DFT results

Crystal & Symmetry & System & Functional & Remark & Result & experimental value \\
\hline
Rh3PtAl4 & P4/mmm & (113) facet & DFT (r2SCAN) & - & E_vac − EF 4.59 eV & - \\
AlCr3S4 & Pm-3m & - & DFT (r2SCAN) & - & G 52 GPa; tensile modulus 133 GPa & - \\
W2RuC & P63/mmc & - & DFT (r2SCAN) & - & density ρ 15.46 g/cm3; decomposition energy ΔEd (compound minus competing phases) 203 meV atom⁻¹; E_coh 7.36 eV/atom; DOS at the Fermi level 0.46 per eV per atom & - \\
CaRuO5 & P63/mmc & - & DFT (r2SCAN) & - & mean atomic volume 14.8 A^3/atom & - \\
TiNiPd6Te & I4/mmm & double counting: fixed, bands: pbesol, kelvin: 600 & PBEsol+DMFT at 600 K with a fixed double counting & - & smaller of the magnetic-ion shares of the valence and conduction band edge states in DMFT, taken as 0 when no gap exists or a wide band sets it 0.00 % & - \\
RbFe3Mo2O11 & P321 & - & r2SCAN+U & - & mean atomic volume 15.2 A^3/atom & - \\
V3Tc3MnRu & R-3m & (32-51) facet & DFT (r2SCAN) & - & specific surface energy 3.16 J/m² & - \\
Ni6AlSi & P4/mmm & - & DFT (r2SCAN) & - & density ρ 7.92 g/cm3; decomposition energy ΔEd (compound minus competing phases) -1 meV atom⁻¹; E_coh 4.95 eV/atom; DOS at the Fermi level 0.66 per eV per atom & - \\
CsNiO2 & P41212 & - & hybrid DFT (HSE06) & - & total magnetic moment per atom 0.00 Bohr magnetons per atom & - \\
Ti3O4 & P42/mnm & - & r2SCAN+U & not an altermagnet & spin polarisation of the current along its most favourable direction 0.00 %; largest altermagnetic splitting between spin-up and spin-down bands 0.00 eV; average altermagnetic spin splitting 0.000 eV & - \\
L21 Co2HfSi & - & - & DFT (r2SCAN) & - & maximum on-site magnetic moment 1.18 Bohr magnetons; saturation magnetization 0.45 T; spin polarization ratio at the Fermi energy (absolute value) 100 %; energy gain of the FM state over the most stable alternative spin configuration 146 meV per magnetic atom & - \\
Cr2Ru2O11 & R-3c & - & r2SCAN+U+rVV10 & - & bulk modulus 35 GPa & - \\
ScAg3Sb2 & P4mm & - & r2SCAN+rVV10 & - & density ρ 7.80 g/cm3; decomposition energy ΔEd (compound minus competing phases) 30 meV atom⁻¹; E_coh 3.57 eV/atom; DOS at the Fermi level 0.25 per eV per atom & - \\
K2Na2CdP2 & R-3m & - & DFT (r2SCAN) & - & density ρ 2.27 g/cm3; decomposition energy ΔEd (compound minus competing phases) 51 meV atom⁻¹; E_coh 2.10 eV/atom & - \\
Ni2TaSi & P63mc & - & DFT (r2SCAN) & - & mean atomic volume 12.3 A^3/atom & - \\
Cu2ZnSi4CO12F2 & P-1 & - & r2SCAN+U+rVV10 & the magnetic order is undecided & maximum on-site magnetic moment 0.76 Bohr magnetons; saturation magnetization 0.09 T; energy gain of the FM state over the most stable alternative spin configuration -0.4 meV per magnetic atom & - \\
LiBiO2 & Cc & - & optB86b-vdW & - & total magnetic moment per atom 0.00 Bohr magnetons per atom & - \\
Cs2ZnSn & Cmcm & temperature: 300, doping: 20 & r2SCAN with spin-orbit coupling & - & electron m*_cond at n = 10²⁰ cm⁻³ and 300 K 0.82 m_0; n-type PF_max (300 K, τ = 10 fs) 15.4 μW/(cm K²); n-type PF_max (best axis, 300 K, τ = 10 fs) 32.8 μW/(cm K²); hole conductivity effective mass m*c (p = 10²⁰ cm⁻³, T = 300 K) 1.61 m_0; (S²σ)_max for hole doping (CRTA, τ = 10 fs, T = 300 K) 12.9 μW/(cm K²); peak thermoelectric power factor (PF) for holes along the most favourable axis at room temperature with a constant relaxation time of 10 fs 19.9 μW/(cm K²) & - \\
CrFe3As3 & C2/m & - & r2SCAN+rVV10 & - & density ρ 6.99 g/cm3; decomposition energy ΔEd (compound minus competing phases) 64 meV atom⁻¹; E_coh 4.09 eV/atom; DOS at the Fermi level 0.47 per eV per atom & - \\
Zn2O(CN2) & P-4m2 & - & r2SCAN+rVV10 & - & density ρ 4.19 g/cm3; decomposition energy ΔEd (compound minus competing phases) 9 meV atom⁻¹; E_coh 4.58 eV/atom & - \\
Na2Mn2Si2O7 & P21/c & - & r2SCAN+U & - & total magnetic moment per atom 0.00 Bohr magnetons per atom & - \\
Co3NiPdPtCu4 & P4/mmm & double counting: fixed, bands: pbesol, kelvin: 600 & PBEsol+DMFT at 600 K with a fixed double counting, paramagnetic & - & paramagnetic DMFT band gap 0.0 eV; effective mass enhancement from dynamical mean-field theory 2.30; Sommerfeld coefficient γ per formula unit from DMFT 73.5 mJ/(mol K²); largest long-lived local moment along one axis in paramagnetic DMFT 1.03 Bohr magnetons; largest DMFT instantaneous local moment m_inst along the spin quantisation axis 1.70 Bohr magnetons & - \\
NaGaSn & F-43m & - & r2SCAN+rVV10 & - & density ρ 4.74 g/cm3; decomposition energy ΔEd (compound minus competing phases) 134 meV atom⁻¹; E_coh 2.66 eV/atom; DOS at the Fermi level 0.05 per eV per atom & - \\
HgCd4S5 & I-4 & light: lamp, lifetime: 1, gap: HSE06, bands: semilocal & HSE06, with r2SCAN's spin-orbit correction & - & calculated energy gap of the cell's light-absorbing material 1.76 eV & - \\
Bi2NiHfO6 & Pc & - & r2SCAN+U+rVV10 & - & maximum on-site magnetic moment 1.68 Bohr magnetons; saturation magnetization 0.00 T; energy gain of the FM state over the most stable alternative spin configuration -38 meV per magnetic atom & - \\
P4O10 & I-43m & - & DFT (r2SCAN) & - & mean atomic volume 17.2 A^3/atom & P4O10 (Pnma): volume 11.69 Å³/atom (diffraction) \\
NiRuCuZn3 & Amm2 & (113) facet, no spin & DFT (r2SCAN) & - & specific surface energy 1.72 J/m² & - \\
Mo3Cr & P4/nmm & (102) facet & DFT (r2SCAN) & - & specific surface energy 3.09 J/m² & - \\
Zr3Mo2Co2Si2 & P21 & - & DFT (r2SCAN) & - & E_form -0.52 eV/atom & - \\
CoCO3F & P2/m & - & r2SCAN+U+rVV10 & - & mean atomic volume 13.3 A^3/atom & - \\
MnZrO3 & R3c & - & r2SCANh & - & total magnetic moment per atom 0.00 Bohr magnetons per atom & - \\
RbAuBr3 & C2/m & - & r2SCAN+rVV10 & - & density ρ 5.35 g/cm3; decomposition energy ΔEd (compound minus competing phases) -6 meV atom⁻¹; E_coh 2.78 eV/atom & - \\